First-principles data

Within DFT (PBE), Li₃AsO₄ (I4/mmm) (cell parameters taken from Li₃TaO₄) is found to have a computed band gap of 1.07 eV.

Within PBE+D3(BJ), Li₂PbGeS₄ (I-4) (ε_biax = -3% in the (001) plane) is found to have a computed band gap of 1.02 eV. In experiments on unstrained Li2PbGeS4 (I-42m), the band gap is 2.41 eV.